- Co3NiSi8 (space group Pm-3m), Al substituting for Si, 1 in 16: DFT-PBE unit-cell edge length a 5.385 Å, average nearest-neighbor distance at the 4-coordinate dopant site 2.381 Å, relative change in volume per atom 0.941 %
- 1T'-MoTe₂, 2D sheet, 2L: DFT (LDA) vacuum work function 4.67 eV; vs lab value: MoTe2 (1T' (monoclinic), P21/m): work function = 4.5 eV (film, UPS)
- monoclinic WSeS (space group C2/m, No. 12), 2D sheet, 1-layer-thick film: HSE06@PBE computed smallest direct gap 2.290 eV; vs lab value: WSeS (alloy, P63/mmc): optical gap = 1.77 eV (1 layer, micro-photoluminescence peak)
- 3R-GaSe, 2D sheet, 4L: HSE06@PBE (remark: doubtful) electron affinity (EA) 3.82 eV; vs lab value: GaSe (phase not stated): electron affinity = 3.35 eV
- tetragonal Mg₆N₂PSb (space group P4/mmm, No. 123), N-site O, 25% O substitution: DFT-PBEsol unit-cell edge length a 4.264 Å, lattice parameter c 8.510 Å, average nearest-neighbor distance at the 6-coordinate dopant site 2.161 Å, relative change in volume per atom 1.032 %
- tetragonal MoIrCuAl₆ (space group I4mm, No. 107), (100) slab, 4.0 Å slab: DFT-PBE (remark: doubtful: it includes the strain energy of another functional's geometry) surface energy γ 1.35 J/m^2
- trigonal InGa₂Sb₃ (space group P3m1, No. 156), (112̄0) slab, 8.8 Å slab: revPBE+D3 (remark: doubtful: it includes the strain energy of another functional's geometry) surface energy γ 0.59 J/m^2
- NiSe, (112̄0) slab, ca. 10 Å thick, outermost selenium exchanged for tellurium: DFT-HSE06 (remark: doubtful: this k-mesh is coarse for a metal) vacuum work function 4.83 eV